Simulation summary

RPBE predicts that B2 Fe1 Mo1 in Pmc2_1 has an energy of formation of -0.37 eV per atom.
SevenNet-l3i5 (machine-learned potential) gives Ga1 O7 V1 Y2 in Cm a lowest optical phonon at the zone centre (negative if imaginary) of 105.3 cm⁻¹.
HSE06@PBE predicts that Mo1 O6 W1 in P4mm (at 9 GPa) has a computed smallest direct gap of 1.850 eV.
MACE-MPA-0 (machine-learned potential) predicts that N7 Ti3 Zr4 in C2/m (+2% biaxial strain in the (001) plane, other dimensions held) has an energy relative to the unstrained cell of 15.22 meV/atom and a mean in-plane stress, positive in tension of 10.52 GPa.
PBEsol gives ScTaP2 in P-3m1 (+3% biaxial strain in the (0001) plane, other dimensions held) a density of states within about 0.2 eV of the Fermi level of 0.343 states/eV per atom, an energy relative to the unstrained cell of 26.76 meV/atom and a mean in-plane stress, positive in tension of 8.085 GPa.
PET-OMat-S (machine-learned potential) gives brannerite-type cadmium metavanadate (+1% biaxial strain in the (010) plane) a volume of 12.6 Å³ per atom. In the lab, unstrained CdV2O6 (C2/m) shows a volume of 12.01 Å³/atom (diffraction).
PBEsol predicts that alpha-ZrCr2 has a volume of 14.6 Å³ per atom. When it is measured, the volume is 15.65 Å³/atom (diffraction).
WC gives Al1 N2 Y1 in R-3m a hole mass (harmonic mean over directions) of 0.447 m_e.
r2SCAN+rVV10 gives Si4 V1 W1 in Cmmm (remark: doubtful: it includes the strain energy of another functional's geometry) an energy of formation of -0.38 eV per atom.
BLYP gives Ba2TiSnO6 in P4/mmm (+2% biaxial strain in the (001) plane, other dimensions held) an energy relative to the unstrained cell of 10.27 meV/atom and a mean in-plane stress, positive in tension of 5.372 GPa.
PBEsol predicts that Ag2 Au1 Pt1 Zn4 in Pmmm (on the lattice of PtAuCu2Zn4) has a density of states within about 0.2 eV of the Fermi level of 0.284 states/eV per atom.
PBE predicts that Li2SrFe2 in P63/mmc has a net moment of 0.96 μB per atom.